DFT results

[GW (G0W0 from PBE)] AlBN₂ (space group P3m1): computed E_gap = 5.6 eV
[DFT-LDA] sinoite (disilicon dinitride oxide): average electron effective mass = 0.48 mₑ
[DFT (r2SCAN)] NbWTa₂S₃Te₃Se₂ (space group P3m1), 1:1 superlattice: DOS within ~0.4 eV of E_F = 0.585 states/eV per atom
[DFT (PBE)] MgCdPbZnTe₄ (space group Cm), 1:1 superlattice: average distance between Cd and its 4 nearest neighbours = 2.878 Å, average distance between Pb and its 4 nearest neighbours = 3.128 Å
[SevenNet-l3i5 (machine-learned potential)] MnFe₆Co (space group Amm2): polycrystalline shear modulus in the Voigt-Reuss-Hill approximation = 59.55 GPa, E_VRH = 163.8 GPa, Poisson's ratio ν_H in the Hill approximation = 0.375, polycrystalline longitudinal elastic wave velocity v_l = 6.030 km s⁻¹, aggregate shear-wave velocity V_S = 2.698 km s⁻¹, Debye characteristic temperature from elastic data = 402.8 K
[SevenNet-l3i5 (machine-learned potential)] Mg2LiAu (space group R-3m), 2 + 2 superlattice: formation enthalpy = -0.4 eV/atom
[EAM (force field)] Co2Pt2CuNi (space group Pmn21), 2 + 2 superlattice: bulk modulus B = 196 GPa
[DFT (PBEsol)] Mo₂PtAg (space group Pmm2): volume = 15 Å^3/atom
[DFT-LDA] germanium carbide, ultrathin sheet, two monolayers in the same orientation, carbon above germanium: adhesion energy between the two layers = 0.237 J/m2
[PET-OMat-S (machine-learned potential)] Zn2SSe (space group P-4m2): formation enthalpy = -0.8 eV/atom
[DFT-LDA] AlGaPSb (space group Pm), 1:1 superlattice: volume = 24 Å^3/atom
[PBE+D3(BJ)] AsSbSe₂Te, ultrathin sheet, bilayer, one layer rotated by 180°, Se directly above As (remark: doubtful): ionization potential = 5.3 eV
[DFT (PBE)] rock-salt hafnium nitride (space group Fm-3m): formation enthalpy = -1.8 eV/atom; vs lab value: formation enthalpy = -374 kJ/mol (298 K)
[PBE+D3(BJ)] CdI2, sheet, two layers, parallel, I over a deeper I: lattice parameter a = 4.241 Å, ⟨d_NN⟩ = 3.003 Å, thickness excluding van der Waals radii = 10.34 Å, centre-to-centre interlayer spacing = 6.862 Å
[hybrid DFT (HSE06)] BiSbSTe2, sheet (remark: doubtful): ionization potential = 5.4 eV
[DFT (PBE)] ordered Al₀.₅Ga₀.₅N (space group P3m1), 3:3 superlattice: volume = 11 Å^3/atom